Computed values

HSE06+D3 run on Zr3PtS8 (space group P-3m1) finished: theoretical minimum direct band gap = 2.036 eV
DFT-HSE06 run on Sr4MgTe5 (space group I4/mmm) finished: theoretical minimum direct band gap = 2.247 eV
DFT-HSE06 run on lead sesquioxide (space group R-3) finished: theoretical minimum direct band gap = 2.511 eV
GW (G₀W₀@r2SCAN) run on vacancy-ordered double perovskite caesium hexachloroplatinate finished: theoretical minimum direct band gap = 4.551 eV [observed: optical gap = 2.16 eV (powder)]